Q: What does r²SCAN+rVV10 give for CdRbCsSiSe4 (C2/c, monoclinic)?
A: The mean atomic volume is 32.0 A^3/atom.

Task: estimate the r2SCAN result for NaC6 (P-6m2, hexagonal).
Answer: mean atomic volume 10.9 A^3/atom

Q: What does r2SCAN give for Ga2CdGeAs4 (I-42m, tetragonal)?
A: The mean atomic volume is 24.0 A^3/atom.

Q: What does r²SCAN+U give for CrLi2F4 (C2/m, monoclinic)?
A: The mean atomic volume is 11.4 A^3/atom.

Q: What does r2SCAN give for PdCa4 (I4/mmm, tetragonal)?
A: The mean atomic volume is 36.5 A^3/atom.

Task: estimate the r2SCAN result for Sr2Rh3Ir2B4 (Cmmm).
Answer: mean atomic volume 14.5 A^3/atom

Q: What does r2SCAN give for AlGaLi2Si2 (P-4m2, tetragonal)?
A: The mean atomic volume is 17.0 A^3/atom.

Task: estimate the r²SCAN+rVV10 result for Ir4Li5F (P2/m, monoclinic).
Answer: mean atomic volume 12.4 A^3/atom

Q: What does r²SCAN+rVV10 give for Sn2Cd3Hg3Tl2As2Se12 (C2, monoclinic)?
A: The mean atomic volume is 28.6 A^3/atom.

Q: What does r²SCAN+U give for MnLa2O4 (P4_2/ncm, tetragonal)?
A: The mean atomic volume is 14.7 A^3/atom.

In experiments on BP (F-43m), the volume is 11.68 Å³/atom (diffraction).
Q: What does HSE06 give for zinc-blende BP (F-43m)?
A: The mean atomic volume is 11.6 A^3/atom.

Task: estimate the r²SCANh result for RuSn3In3Si2AsO8 (R3, rhombohedral).
Answer: mean atomic volume 16.0 A^3/atom